Computed values

Task: estimate the HSE06 result for orthorhombic Bi2SbZr3 [Cmcm] (under uniaxial strain of -4.5% in the [010] direction).
Answer: electronic density of states near the Fermi level (within about 0.4 eV) 0.486 states/eV per atom, strain energy per atom 31.07 meV atom⁻¹ and axial stress under uniaxial loading (tensile positive) -9.572 GPa

Task: estimate the GW (G₀W₀@HSE06) result for CuAu-ordered CuInS2 ((001) in-plane biaxial strain of +1.6%).
Answer: computed VBM–CBM gap 0.9 eV
In experiments on unstrained CuInS2 (tetragonal, I-42d), the band gap is 1.5 eV (direct).

Task: estimate the optB88-vdW result for In2B2PAs3 [Cm] (remark: doubtful: it includes the strain energy of another functional's geometry).
Answer: enthalpy of formation 0.2 eV/atom

Task: estimate the HSE06 result for trigonal Br6GeMn2 [P-31m] (67% unlike-species pairs, P-31m ordering).
Answer: max. atomic spin moment m_s 4.561 Bohr magnetons

Task: estimate the r2SCAN result for α-Fe2O3 [R-3c] (pressurized to 5 GPa) (remark: doubtful: the run may have ended in a false, metastable or unconverged electronic or spin state).
Answer: a 4.761 angstrom, c-axis length 13.07 angstrom, ρ_calc 6.199 g cm⁻³, nearest-neighbor distance averaged over all atoms 1.880 angstrom, minimum distance from O to its nearest neighbors 1.880 angstrom and maximum first-shell bond length around oxygen 1.947 angstrom
When Fe2O3 (corundum, R-3c) at ambient pressure is measured, a = 5.035, c = 13.72 Å. When Fe2O3 (hematite, R-3c) at ambient pressure is measured, the density is 5.26 g/cm³ (specific gravity).

Task: estimate the r2SCAN result for orthorhombic CN3Nb2Zr2 [Imm2].
Answer: electronic density of states near the Fermi level (within about 0.2 eV) 0.461 states/eV per atom

Q: What does SevenNet-l3i5 (machine-learned potential) give for rhombohedral F6NiRb [R-3m] (remark: without LO-TO splitting)?
A: The top zone-centre optical mode is 633 1/cm.

Q: What does v2-sregTM give for monoclinic CrNa2ScSe4 [P2/m] (ferromagnetic alignment)?
A: The max. atomic spin moment m_s is 2.946 Bohr magnetons.

Q: What does optB88-vdW give for rhombohedral B6Ru12Y [R-3m]?
A: The electronic density of states near the Fermi level (within about 0.4 eV) is 0.721 states/eV per atom.

Task: estimate the r2SCAN result for triclinic Ga2Se2Te [P1] ((001) in-plane biaxial strain of -2.4%).
Answer: average volume per atom 26 Å^3/atom
As measured, unstrained Ga2Se2Te (I41md) has a volume of 28.26 Å³/atom (diffraction).

Task: estimate the M06-SX result for tetragonal As4BrClLa2O8 [I4/mmm] (constrained to the La2Sb4O8BrCl lattice).
Answer: computed minimum direct band gap 1.470 eV

Task: estimate the TASK result for NaCl-type NpS.
Answer: net magnetization 2.2 μB per atom

Q: What does TPSSh give for monoclinic Pb5S2Te4Zn [Cm]?
A: The computed VBM–CBM gap is 1.4 eV.

Task: estimate the MACE-MPA-0 (machine-learned potential) result for trigonal F6MgMn [P312].
Answer: compression modulus 53 GPa

Task: estimate the PBEsol result for hexagonal Mn5Pt [P-62m].
Answer: electronic density of states near the Fermi level (within about 0.2 eV) 1.225 states/eV per atom, G_H 152.8 GPa, Young's modulus (Voigt–Reuss–Hill average) 394.1 GPa, C11 497.8 GPa, C12 244.4 GPa and C13 182.8 GPa

Q: What does r²SCAN+D3(BJ) give for monoclinic C12H16CdN2S8 [C2/m] ((010) in-plane biaxial strain of +1.6%)?
A: The average volume per atom is 14 Å^3/atom.

Q: What does PBEsol give for In5Ga2PSb6 [R3m]?
A: The enthalpy of formation is -0.1 eV/atom.

Q: What does PBEsol give for chalcopyrite As2CdSn ((110) in-plane biaxial strain of -1.5%)?
A: The strain energy per atom is 4.177 meV atom⁻¹ and the average in-plane stress (tensile positive) is -1.519 GPa.

Task: estimate the PBEsol result for Ti5Si [Cmmm] (remark: doubtful: it relaxed to a cell whose proportions differ from the given one's by over 8%).
Answer: electronic density of states near the Fermi level (within about 0.2 eV) 1.343 states/eV per atom

Task: estimate the r2SCAN result for rhombohedral CN4Nb5 [R-3m] (pressurized to 10 GPa).
Answer: computed VBM–CBM gap 0.0 eV

Task: estimate the HSE06 result for CaNiSi2 [R-3m].
Answer: average volume per atom 17 Å^3/atom

Q: What does r2SCAN give for triclinic Ag5AlPd [P1]?
A: The average volume per atom is 17 Å^3/atom.

Q: What does MS1 give for tetragonal As2Cr3O2Sr2 [I4/mmm] (ISPIN = 1)?
A: The electronic density of states near the Fermi level (within about 0.4 eV) is 0.703 states/eV per atom.

Task: estimate the rVV10 result for C10H4Cl5NO2S [P-1] (-3% uniaxial strain along [001], other dimensions held).
Answer: strain energy per atom 1.008 meV atom⁻¹ and axial stress under uniaxial loading (tensile positive) -0.747 GPa